DFT results

formula; space group; system; functional; remark; result; expt.
NbO2; P63/mmc; -; r2SCAN+rVV10; doubtful: it includes the strain energy of another functional's geometry; enthalpy of formation -2.51 eV per atom; NbO2 (I41/a): formation enthalpy = -190 kcal/mol (298 K)
AgZnPO4 (silver zinc phosphate); I-4, tetragonal; under biaxial strain of +0.8% in the (001) plane; PBEsol+U; -; "ΔE vs. the undeformed cell 0.292 meV atom⁻¹; mean in-plane stress σ_∥ (positive = tensile) 0.422 GPa"; -
Ti3Co2Ag3; P-62m, hexagonal; -; SG4; -; V/N 14.7 Å³ per atom; -
pseudobrookite Sc2TiO5; -; -; PBEsol; -; ε(0) 22.1; -
MgTiIrGa; F-43m; on the lattice of MgTiIrAl; B3LYP; -; computed bandgap 1.96 eV; -
CaTi2Se5; C2, monoclinic; -; HSE06; -; enthalpy of formation -1.27 eV per atom; -
Rb3Al2GaBi3H3; R3, rhombohedral; -; SevenNet-0+D3(BJ) (machine-learned potential); without LO-TO splitting; highest Γ-point phonon frequency 1578 cm^-1; -
Hf2TiSe6; R-3, rhombohedral; -; r2SCAN+D3(BJ); without LO-TO splitting; highest Γ-point phonon frequency 252 cm^-1; -
SrCaBiSbO6; R3, rhombohedral; -; PBEsol; -; "VRH shear modulus G 55.39 GPa; Young's modulus (Voigt–Reuss–Hill average) 144.6 GPa; stiffness matrix element C11 225.8 GPa; stiffness matrix element C12 104.2 GPa; stiffness matrix element C13 75.16 GPa; stiffness matrix element C33 173.1 GPa"; -
Hf2PdAl3; R-3m, rhombohedral; -; r²SCAN; -; "density ρ 8.915 g cm⁻³; average distance from each atom to its closest neighbor 2.733 Å; lattice constant a 5.291 Å; length of lattice vector c 12.54 Å; average of the 6 shortest interatomic distances from the Pd site 2.589 Å"; -
NaCl-type gallium phosphide; -; -; HSE06; without LO-TO splitting; highest Γ-point phonon frequency 132 cm^-1; GaP (F-43m): highest zone-centre phonon = 366 cm⁻¹ (300 K, infrared reflectivity)
YBiO2S; P3m1, trigonal; -; MACE-MPA-0+D3(BJ) (machine-learned potential); -; "stiffness matrix element C44 75.56 GPa; ν (Hill average) 0.296; speed of sound (longitudinal, polycrystalline) 5.200 km s⁻¹; S-wave velocity of the polycrystalline material 2.799 km s⁻¹; Debye temperature Θ_D from the average sound velocity 359.6 K"; -
CsTlCu2Br3Cl; P1, triclinic; under biaxial strain of -2.4% in the (001) plane; PBEsol; without LO-TO splitting; highest Γ-point phonon frequency 360 cm^-1; -
Rb2PtSe2; Immm, orthorhombic; under biaxial strain of +1.2% in the (100) plane; r²SCAN; -; "ΔE vs. the undeformed cell 1.525 meV atom⁻¹; mean in-plane stress σ_∥ (positive = tensile) 0.670 GPa"; -
Cs2NaRhCl6; Fm-3m, cubic; -; WC; -; V/N 26.5 Å³ per atom; -
ScCuSe2; R-3m; -; optPBE-vdW; -; computed direct band gap 1.486 eV; -
SrZrV2O8; P-3m1, trigonal; -; PET-MAD-S 1.6 (machine-learned potential); -; lowest zone-centre optic mode frequency (negative when imaginary) -51.98 cm^-1; -
YNi4Sn; Cmmm, orthorhombic; -; r²SCAN; -; V/N 15.0 Å³ per atom; -
VTeCl; C2/m; -; PBEsol+DMFT; -; "largest paramagnetic-state d-shell local moment at long times 0.693 μ_B; largest instantaneous d-shell moment m_inst 2.022 μ_B"; -
NaLiIn2O4; I-4, tetragonal; -; PBEsol; -; ε(0) 7.8; -
ZrPtCuSn; F-43m, cubic; -; MACE-MPA-0 (machine-learned potential); -; B_0 146 GPa; -
SrCaS2; P4/mmm, tetragonal; under biaxial strain of +3% in the (001) plane, other dimensions fixed; r²SCAN; -; "ΔE vs. the undeformed cell 18.34 meV atom⁻¹; mean in-plane stress σ_∥ (positive = tensile) 3.648 GPa"; -
face-centered tetragonal indium; -; under biaxial strain of +3% in the (100) plane, other dimensions fixed; r2SCAN+SOC; doubtful; ΔE vs. the undeformed cell 13.04 meV atom⁻¹; -
Ca6ZrSe2S6; Fm-3m, cubic; -; PET-OMat-S (machine-learned potential); -; "VRH shear modulus G 31.80 GPa; Young's modulus (Voigt–Reuss–Hill average) 78.05 GPa; stiffness matrix element C11 102.5 GPa; stiffness matrix element C12 20.25 GPa; stiffness matrix element C44 26.74 GPa; ν (Hill average) 0.227"; -